{"formula": "cubic magnesium germanide", "case": "rhodium atom occupying a magnesium lattice site (Rh_{Mg}), 6.25% Rh", "xc": "PBE0", "calculated widest gap near the Fermi level [eV]": 0.311, "calculated gap between filled and empty levels [eV]": 0.000, "expt.": "undoped Mg2Ge (Fm-3m): band gap = 0.55 eV (polycrystal, thermal gap, extrapolated to 0 K)"}
{"formula": "chalcopyrite CuBSe2", "case": "germanium atom occupying a copper lattice site (Ge_{Cu}), 1 in 10", "xc": "AM05", "calculated widest gap near the Fermi level [eV]": 0.758, "calculated gap between filled and empty levels [eV]": 0.000}
{"formula": "Ba3NiO4", "sg": "R-3c", "case": "silicon atom occupying an oxygen lattice site (Si_{O}) (next to 1 Ni), 6.25% Si", "xc": "HSE", "calculated widest gap near the Fermi level [eV]": 1.363, "calculated gap between filled and empty levels [eV]": 1.363, "net spin moment of the cell [μB]": 8, "largest spin moment on one atom [μB]": 1.539}
{"formula": "open-framework Si (Si24)", "sg": "Cmcm", "case": "S substituting for Si (site 1 of 3), 1 in 60", "xc": "HSE", "calculated widest gap near the Fermi level [eV]": 0.480, "calculated gap between filled and empty levels [eV]": 0.082, "expt.": "undoped Si (Si24, Cmcm): band gap = 1.35 eV (quasi-direct)"}
{"formula": "TiO2-II", "sg": "Pbcn", "xc": "DSH", "calculated widest gap near the Fermi level [eV]": 4.932, "calculated gap between filled and empty levels [eV]": 4.932, "expt.": "TiO2 (Pbcn): band gap = 3.18 eV (powder, nanostructure, valence-loss EELS and UV-VIS diffuse reflectance)"}
{"formula": "silicon disulfide", "sg": "P2_1/c", "case": "molybdenum atom occupying a silicon lattice site (Mo_{Si}), 1 in 12", "xc": "rVV10", "remark": "doubtful", "calculated widest gap near the Fermi level [eV]": 0.722}
{"formula": "palladium(II) chloride", "case": "neutral chlorine vacancy (V_{Cl}) in a sheet, 36-atom cell", "xc": "r²SCAN", "calculated widest gap near the Fermi level [eV]": 0.605, "calculated gap between filled and empty levels [eV]": 0.605}
{"formula": "Cu2HgSnS4", "sg": "I-42m", "case": "Ge substituting for Sn, 1 in 4", "xc": "HSE", "calculated widest gap near the Fermi level [eV]": 0.822, "calculated gap between filled and empty levels [eV]": 0.822, "expt.": "undoped Cu2HgSnS4 (I-42m): band gap = 0.9 eV (powder, diffuse reflectance)"}